Computed values

formula; symmetry; case; theory; remark; result; experiment
S2SnTa; P63/mmc, No. 194; under biaxial strain of +2% in the (0001) plane; DFT (r2SCAN); -; out-of-plane strain normal to (0001) -0.635 %; -
Ni3Sn2Sb2; C2/m; -; optB88-vdW; -; near-Fermi-level density of states (DOS, window half-width ≈ 0.2 eV) 0.459 states/eV per atom; -
F12K2SnW; Cmmm, No. 65; -; PBE0@PBE; -; theoretical minimum direct band gap 5.484 eV; -
BaBrClO6; Cc, No. 9; -; PBE+D3; doubtful; m_e* 1.77 mₑ; -
C2SiTi; P3m1, No. 156; under biaxial strain of +1.6% in the (0001) plane; DFT (LDA); -; theoretical minimum direct band gap 0.770 eV; -
4H-germanium; -; -; TPSS; -; mean atomic volume 23.8 A^3/atom; Ge (Fd-3m): volume 22.64 Å³/atom (298 K, diffraction)
InNiSn2; P-6m2, No. 187; -; MACE-MPA-0 (machine-learned potential); -; mean atomic volume 23.0 A^3/atom; -
PtSiTi; Pnma, No. 62; -; DFT (PBE); doubtful: it includes the strain energy of another functional's geometry; ΔE_f -0.98 eV/atom; -